DFT results

Sr3Bi2 (#164), (11-20) surface, 8.4 Å thick film by PBEsol → ionization energy 3.33 eV
WMoS3Se (#10) by r2SCAN+D3(BJ) → hole effective mass (harmonic mean over directions) 0.771 m₀
Cu2SnS3, (010) film, about 11 Å thick (on the ordered crystal's own axes), with Se for the outermost S by HSE06 → electron affinity (EA) 4.27 eV
NaSr2O6At (#225) by PBEsol → ΔE_f -1.75 eV/atom
LiO (#187) by OFR2 → cell volume per atom 8.1 A^3/atom [observed: LiO (P63/mmc): volume 8.47 Å³/atom (diffraction)]
La2Cu3MnGe4 (#21), Sb substituting for Ge (SbGe) (site 1 of 3), 1-in-12 replacement by HSE06 → average DOS within approximately ±0.4 eV of the Fermi level 0.210 states/eV per atom, degree of spin polarisation around E_F 23.94 %, total spin magnetic moment of the cell 12.61 Bohr magnetons, highest spin moment of any atom 4.217 Bohr magnetons
Sr3HfAl2O9 (P-3m1), neutral O vacancy (next to 1 Al and 1 Hf), 45-atom cell by BEEF-vdW → average DOS within approximately ±0.4 eV of the Fermi level 0.455 states/eV per atom
Y4Sc3InN8 (#160), neutral vacancy on the Sc sublattice (VSc) (site 3 of 3), 48-atom simulation cell by r2SCAN (remark: doubtful: the moment doesn't fit the electron count, so bands are partly filled on this k-mesh) → total spin magnetic moment of the cell 2.625 Bohr magnetons, highest spin moment of any atom 0.342 Bohr magnetons
Fe2Pd8Ag (C2/m), (100) surface, 6.6 Å film by PBEsol (remark: doubtful: the result may have an error that comes from the set-up or the analysis) → highest spin moment of any atom 3.396 Bohr magnetons
SnSi4 (Cm), B substituting for Si (site 2 of 5), 1 in 24 by BLYP (remark: doubtful: it includes the strain energy of another functional's geometry) → energy of substitution 0.79 eV
BaCu3S3 (#148), I substituting for S (IS), 1-in-12 replacement by optB88-vdW (remark: doubtful: it includes the strain energy of another functional's geometry) → energy of substitution -0.14 eV
MgCdZnSe3 (P3m1), As substituting for Se (next to 1 Cd and 3 Mg), 1 in 12 by PBEsol+D3(BJ) (remark: doubtful: the moment doesn't fit the electron count, so bands are partly filled on this k-mesh) → calculated largest energy gap near the Fermi level 0.724 eV, calculated energy gap between occupied and unoccupied states 0.000 eV
Sn3Ge4S3Te4 (#8), neutral antisite S on the Te sublattice (STe) (site 3 of 4), 42 atoms per supercell, pure elements as reference by rev-vdW-DF2 (remark: doubtful: it includes the strain energy of another functional's geometry) → defect formation energy -0.48 eV
La2GaAl7 (#115) by WC → average DOS within approximately ±0.4 eV of the Fermi level 0.488 states/eV per atom
CoPtPdNi5 (#123) by PBEsol → average DOS within approximately ±0.4 eV of the Fermi level 1.388 states/eV per atom, degree of spin polarisation around E_F -57.71 %, highest spin moment of any atom 1.847 Bohr magnetons
Cd2HgMg2S4Se (#44) by LDA → average DOS within approximately ±0.4 eV of the Fermi level 0.192 states/eV per atom
Li4Sc3InTe8 (#12) by PBEsol → shear modulus (VRH average) 24.72 GPa, E_Hill 62.93 GPa, frequency of the highest optical mode at Γ in the computed cell 315.6 cm⁻¹, mixing energy relative to LiScTe2 and LiInTe2 in the Pnnm structure 7.089 meV per atom, Hill-averaged Poisson ratio 0.273, longitudinal acoustic velocity (polycrystalline average) 3.834 km/s
Cu2HgSiSe2Te2 (Aem2) by LDA → strong optical absorption onset E_onset at 10 μm⁻¹ 1.231 eV, reflectance (589 nm) 34.65 %, refractive index at 589 nm 3.066, absorption index k at 589 nm 1.494, refractive index at 193 nm 1.659, absorption index k at 193 nm 2.149
ZrTi2Mn (#123), (110) surface, 6.4 Å thick film by LDA → electron work function 4.29 eV
spinel ZnGa2O4 by LDA (remark: doubtful: it includes the strain energy of another functional's geometry) → ΔE_f -2.12 eV/atom
Ag2HgGeSe2Te2 (C2) by HSE06 → calculated largest energy gap near the Fermi level 0.442 eV, calculated energy gap between occupied and unoccupied states 0.442 eV
ilmenite-type ZnGeO3 (R-3), As substituting for Ge, 1 in 8 by r2SCAN+rVV10 → energy of substitution 3.39 eV
YAlCO (#186) by HSE06 → ΔE_f -1.78 eV/atom
cubic TiAl3, (111) surface, 4.6 Å thick film by MS-PBEl (remark: doubtful: it includes the strain energy of another functional's geometry) → E_surf 1.27 J m-2
BaScSi (#129), Sb substituting for Si (SbSi), 1-in-8 replacement by PBEsol → energy of substitution -0.80 eV
xenotime-type HoAsO4, (110) surface, 10.0 Å thick film by PBEsol → ionization energy 6.72 eV
MgSc5N6 (#12), (010) surface, 14.2 Å thick film by HSE06 → electron work function 4.34 eV
orthorhombic perovskite SrZrO3 (#62), P substituting for O (PO) (site 2 of 2), dopant: P, 8.33% by HSE06 → a 6.110 Å, b-axis lattice constant 8.221 Å, c 5.980 Å, mean dopant-site bond length (CN = 2) 2.565 Å, relative change in volume per atom 8.177 %
PdFeOTe (P4/nmm) by PBEsol → magnetization M 0.78 Bohr magnetons per atom
GdTl9Te6 (#87), Hg substituting for Tl (HgTl) (9-fold site), 1-in-18 replacement by MS-PBEl (remark: doubtful) → total spin magnetic moment of the cell 13.98 Bohr magnetons, highest spin moment of any atom 6.840 Bohr magnetons
SrRh2As2 (#14) by PBEsol → ΔE_f -0.81 eV/atom
Co3Ga4 (R-3m), Fe substituting for Co (11-fold site), 1 in 12 by r2SCAN → degree of spin polarisation around E_F -26.91 %, total spin magnetic moment of the cell 4.59 Bohr magnetons, highest spin moment of any atom 2.061 Bohr magnetons